{"formula": "ordered LaI₁.₅Br₁.₅", "sg": "P6̄, no. 174", "xc": "LDA", "calculated E_gap [eV]": 2.58}
{"formula": "KBa4Bi3O", "sg": "I4/mcm", "case": "on the lattice of KBa4Sb3O", "xc": "PBE", "calculated E_gap [eV]": 0.81}
{"formula": "LaAlO3", "sg": "P3m1", "xc": "r²SCANh", "calculated E_gap [eV]": 3.74, "observed": "LaAlO3 (R-3c): band gap = 5.6 eV (single crystal, optical measurement)"}
{"formula": "ordered Ga₀.₅Al₀.₅As₀.₅Sb₀.₅", "sg": "P3m1, no. 156", "case": "+1% (0001) biaxial strain", "xc": "HSE06@PBE", "calculated E_gap [eV]": 0.78}
{"formula": "TaNb₂WRu₂", "sg": "P4mm, no. 99", "xc": "rev-vdW-DF2", "calculated E_gap [eV]": 0.00}
{"formula": "ordered Sn₀.₅Ge₀.₂₅Si₀.₂₅O₂", "sg": "C2/m, no. 12", "xc": "PBE", "calculated E_gap [eV]": 1.11}
{"formula": "ScGe₂SbTe₅", "sg": "P3m1, no. 156", "case": "-1% (0001) biaxial strain", "xc": "HSE06", "calculated E_gap [eV]": 0.66}
{"formula": "cubic perovskite BaZrO₃", "case": "-0.75% (001) biaxial strain", "xc": "LDA", "calculated E_gap [eV]": 3.11, "observed": "unstrained BaZrO3 (Pm-3m): band gap = 4.97 eV (powder, 295 K, diffuse reflectance)"}
{"formula": "Li₂Nb₄O₁₁", "sg": "C2/m, no. 12", "case": "at 6 GPa", "xc": "PBE+D3(BJ)", "calculated E_gap [eV]": 2.62}
{"formula": "BaVSe3", "sg": "P63/mmc", "case": "spins ferromagnetic", "xc": "revTPSS", "calculated E_gap [eV]": 0.00}
{"formula": "Mn₂NiAuSb₂", "sg": "R3m, no. 160", "case": "-1% (0001) biaxial strain", "xc": "PBE", "calculated E_gap [eV]": 0.00}
{"formula": "Ta₂WGe₆", "sg": "C222, no. 21", "xc": "PBE", "calculated E_gap [eV]": 0.00}
{"formula": "LaFeO₃", "sg": "Imma, no. 74", "case": "at 3 GPa", "xc": "LDA", "calculated E_gap [eV]": 0.00}
{"formula": "RuNiTi2", "sg": "P4/mmm", "case": "at 6 GPa", "xc": "PBE", "calculated E_gap [eV]": 0.00}
{"formula": "Al2PAs", "sg": "R3m", "case": "+1% biaxial strain in the (0001) plane", "xc": "LDA", "calculated E_gap [eV]": 1.44}
{"formula": "In₂BPSb₂", "sg": "P3m1, no. 156", "xc": "HSEsol", "calculated E_gap [eV]": 0.00}
{"formula": "RuCoNiSi₆", "sg": "I4mm, no. 107", "case": "at 1.5 GPa", "xc": "PBEsol", "calculated E_gap [eV]": 0.00}
{"formula": "AlBi₂FeO₆", "sg": "R3, no. 146", "xc": "r2SCAN", "calculated E_gap [eV]": 1.74}
{"formula": "Li₅NCl₂", "sg": "R3̄m, no. 166", "case": "uniaxial [11̄00] strain of -0.75%", "xc": "r²SCAN+D3(BJ)-ATM", "calculated E_gap [eV]": 2.51}
{"formula": "Ba2TiRuO6", "sg": "Fm-3m", "case": "started as Fm-3m", "xc": "HSE06", "calculated E_gap [eV]": 0.00}
{"formula": "MoSSe", "sg": "P3̄m1, no. 164", "case": "uniaxial [0001] strain of +3%", "xc": "PBE0", "calculated E_gap [eV]": 1.97, "observed": "MoSSe (P3m1): optical gap = 1.68 eV (film, 1 layer, photoluminescence)"}
{"formula": "Cr₂VWMn₄", "sg": "R3̄m, no. 166", "case": "+0.75% (0001) biaxial strain", "xc": "LDA+SOC", "calculated E_gap [eV]": 0.00}
{"formula": "Ga3Al3NAs5", "sg": "Pmm2", "xc": "LDA", "calculated E_gap [eV]": 0.41}
{"formula": "WSe₃", "sg": "P4/ncc, no. 130", "xc": "AM05", "calculated E_gap [eV]": 0.62}
{"formula": "Na4SnS4", "sg": "P-421c", "case": "-2% uniaxial strain along [110]", "xc": "r2SCAN", "calculated E_gap [eV]": 2.55, "observed": "unstrained Na4SnS4 (tetragonal, second modification): band gap = 3.25 eV"}
{"formula": "Mg₃Al₂N₄", "sg": "C2/c, no. 15", "case": "uniaxial [100] strain of +2.4%", "xc": "r²SCAN0", "calculated E_gap [eV]": 5.20}
{"formula": "ordered Na₀.₅Li₀.₅BF₄", "sg": "Amm2, no. 38", "case": "+1% (010) biaxial strain", "xc": "HSE06@PBE", "calculated E_gap [eV]": 10.38}
{"formula": "zinc-blende ScN", "sg": "F4̄3m, no. 216", "case": "at 4.5 GPa", "xc": "HSE06", "calculated E_gap [eV]": 3.64, "observed": "ScN (Fm-3m) at ambient pressure: band gap = 0.9 eV"}
{"formula": "wurtzite CdS", "xc": "WC", "calculated E_gap [eV]": 1.06, "observed": "band gap = 2.42 eV"}
{"formula": "PdFeCoNi", "sg": "Pmmm, no. 47", "xc": "WC", "calculated E_gap [eV]": 0.00}
{"formula": "rhombohedral CsPbF₃", "xc": "vdW-DF-cx", "calculated E_gap [eV]": 3.37}
{"formula": "Bi₃AsO₇", "sg": "P1̄, no. 2", "xc": "PBE0@PBE", "calculated E_gap [eV]": 3.94}